formula  symmetry  case  method  remark  result  expt.
NaLi2InF6  #146  neutral vacancy on the lithium sublattice (site 2 of 2), 40-site supercell  hybrid DFT (HSE06)  -  theoretical largest energy gap near the Fermi level 7.359 eV; theoretical energy of the lowest unoccupied state relative to the highest occupied state 0.000 eV; net spin magnetization integrated over the cell 1 μ_B; maximum local spin moment 0.105 μ_B  -
(110) Ta4Ru surface  #87  thickness t = 15.3 Å  r2SCAN+D3(BJ)-ATM  -  vacuum work function 4.05 eV  -
Mg4NiCu2  #166  -  DFT (r2SCAN)  -  density of states within about 0.2 eV of the Fermi energy 0.386 states/eV per atom  -
Au4Al  #65  -  PET-OMAD-S (machine-learned potential)  -  atomic volume 17.6 Å3/atom  Au4Al (P213): volume 16.59 Å³/atom (diffraction)
W2MoVO8  -  (010)-oriented film, thickness t ≈ 10 Å (ordered-cell indices)  DFT (r2SCAN)  doubtful  density of states within about 0.2 eV of the Fermi energy 0.260 states/eV per atom; degree of spin polarisation around EF -11.88 %; maximum local spin moment 1.593 μ_B  -
VOF  P41212  -  PET-OMat-S (machine-learned potential)  -  atomic volume 11.6 Å3/atom  -
HfNiGe  F-43m  (110) surface, 6.1 Å film  r2SCAN+rVV10  -  surface formation energy 2.62 J m-2  -
TlMnVCl6  #149  -  DFT (PBEsol)  -  transverse elastic wave velocity in the polycrystal 1.589 km s⁻¹; elastic Debye temperature θD 177.6 K  -
Ti3Ir2NiInAl2  Amm2  neutral Ti vacancy (site 2 of 2), 27-atom cell  DFT (PBEsol)  -  density of states within about 0.4 eV of the Fermi energy 0.607 states/eV per atom  -
Co5NiCu2  Pmm2  neutral Ni vacancy, 32-atom cell  DFT (r2SCAN)  -  average outward breathing displacement of the defect's nearest neighbours -0.024 Å; largest host-atom relaxation distance 0.047 Å  -
(10-11) HfNi6Ge6 surface  #191  thickness t = 3.8 Å  BEEF-vdW  doubtful: it includes the strain energy of another functional's geometry  surface formation energy 1.25 J m-2  -
Ti5Pd3  #123  neutral palladium on the titanium site (site 2 of 3), 32-atom simulation cell, Ti-rich chemical potentials  hybrid DFT (HSE06)  doubtful: it includes the strain energy of another functional's geometry  formation energy E_f 1.80 eV  -
Mg2PdAu3Zn10  #8  -  DFT (r2SCAN)  -  atomic volume 15.9 Å3/atom  -
Hf2Te3  #148  -  DFT (r2SCAN)  -  density of states within about 0.4 eV of the Fermi energy 0.446 states/eV per atom  -
NbAu2Zn3  #123  -  DFT (r2SCAN)  -  cell length a 2.875 Å; c 11.42 Å; density 12.02 g cm⁻³; nearest-neighbor distance averaged over all atoms 2.774 Å; minimum distance between any two atoms 2.760 Å  -
Hf3Zr2Se7Te3  P3m1  I substituting for Se (site 6 of 7), 1 in 21  HSE06+D3(BJ)  -  ΔE_sub 0.46 eV  -
NbRhPtPd  #119  iridium substituting for rhodium, doped with 20% iridium  v2-sregTM  -  density of states within about 0.4 eV of the Fermi energy 0.677 states/eV per atom  -
Mg2SbAsSe6  #146  -  r2SCAN+D3(BJ)  -  theoretical band gap 1.48 eV  -
Ti5TaSb2  #115  -  DFT (r2SCAN)  -  cell length a 5.202 Å; c 5.250 Å; density 7.758 g cm⁻³; nearest-neighbor distance averaged over all atoms 2.670 Å; mean nearest-neighbour (NN) distance of tantalum for a coordination number of 14 3.022 Å  -
TiVO4  #51  -  DFT (r2SCAN)  -  net spin moment 0.17 μB per atom  -
(10-10) Ti3In3Al2 surface  #189  thickness t = 6.4 Å  AM05  -  density of states within about 0.2 eV of the Fermi energy 0.925 states/eV per atom  -
(100) UAsS surface  #129  thickness t = 9.5 Å  DFT (PBEsol)  -  surface formation energy 1.34 J m-2  -
(110) W5Ag2 surface  #12  thickness t = 4.4 Å  r2SCAN+SOC  -  density of states within about 0.2 eV of the Fermi energy 0.865 states/eV per atom  -
YNi3Si2  #191  -  WC  -  density of states within about 0.4 eV of the Fermi energy 0.654 states/eV per atom  -
Cs6K4AgAuBi4  #12  -  DFT (PBEsol)  -  electron band mass 0.12 mₑ  -
(10-10) YbHg3 surface  #194  thickness t = 11.2 Å  DFT (r2SCAN)  -  nearest-neighbor distance averaged over all atoms 3.075 Å; slab thickness d between the centres of the outermost atoms 9.410 Å; minimum distance between any two atoms 3.069 Å  -
Na2TcI6  #148  bromine substituting for iodine, sublattice concentration 1/24  r2SCAN+rVV10  -  ΔE_sub -0.42 eV  -
ZrPd5As  #123  neutral arsenic on the palladium site (11-fold site), 28-site supercell  TM  -  density of states within about 0.4 eV of the Fermi energy 0.457 states/eV per atom  -
HfTiIr2Co2Zn2  #115  magnesium substituting for titanium, sublattice concentration 1/4  r2SCAN+SOC  -  density of states within about 0.4 eV of the Fermi energy 0.314 states/eV per atom  -
(100) CaRuNiSi2 surface  #119  thickness t = 5.9 Å  DFT (r2SCAN)  -  density of states within about 0.2 eV of the Fermi energy 0.595 states/eV per atom  -
Pb3Hf2TiO9  #156  neutral titanium on the lead site (site 1 of 3), 30-site supercell  LDA+U  -  net spin magnetization integrated over the cell 2 μ_B; maximum local spin moment 1.140 μ_B  -
AuAg2In  P-3m1  (11-20) surface, 9.1 Å film  hybrid DFT (HSE06)  -  vacuum work function 4.20 eV  -